First-principles data

With r2SCAN, we obtain for AsGa2Sb (Cm) (under uniaxial strain of +3% in the [100] direction, other dimensions fixed) (remark: doubtful: the gap is so narrow that the bands may be crossed or inverted) a theoretical smallest direct gap of 0.110 eV. Measurements on unstrained GaAs0.5Sb0.5 (alloy, F-43m) find a band gap of 0.81 eV. With HSE06, we obtain for CdHgSe4Zn2 (Cm) a theoretical smallest direct gap of 1.292 eV. With GW (G₀W₀@r2SCAN), we obtain for HfS6SnZr (Cm) ((001)-plane biaxial strain: +2%, cell clamped out of plane) a theoretical smallest direct gap of 2.094 eV. Calculations on CsH6IrSr (F-43m) (lattice fixed to that of CsBaIrH6) with LDA yield a theoretical smallest direct gap of 2.781 eV. With GW (G₀W₀@r2SCAN), we obtain for tetradymite-type Bi2SeTe2 (R-3m) (sheared by +3.6% between the [11-20] and [1-100] axes) a theoretical smallest direct gap of 0.608 eV. In experiments on unstrained Bi2SeTe2 (R-3m), the band gap is 0.29 eV (maximum of Bi2Te3-Bi2Se3 solid solutions, near this composition). Calculations on Ca2N4TiZr (P2/m) (under 4 GPa) with HSE06 yield a theoretical smallest direct gap of 1.025 eV. With HISS, we obtain for Ga5N2P3 (R3m) a theoretical smallest direct gap of 0.223 eV. With DD-r2SCANH, we obtain for LaLuO3 (P-6m2) a theoretical smallest direct gap of 4.850 eV. As measured, LaLuO3 (perovskite, Pnma) has an optical gap of 5.6 eV. Calculations on AgAlS2 (P-4m2) (under 0.5 GPa) with HSE06 yield a theoretical smallest direct gap of 2.717 eV. In experiments on AgAlS2 (I-42d) at ambient pressure, the band gap is 3.19 eV (single crystal, 300 K, thermoreflectance). Calculations on Cd2Ge2P3Sb (C2) with HISS+SOC yield a theoretical smallest direct gap of 1.431 eV. Calculations on Ga4InN5 (I-4m2) with GW (G₀W₀@HSE06) yield a theoretical smallest direct gap of 2.412 eV. Experiment gives In0.20Ga0.80N (alloy, P63mc) a band gap of 2.4 eV (film, 298 K, n-type, corrected for Fermi energy using interpolated electron mass, resonant Raman scattering). With HSE06, we obtain for Al4As3P (Amm2) (under 6 GPa) a theoretical smallest direct gap of 1.976 eV.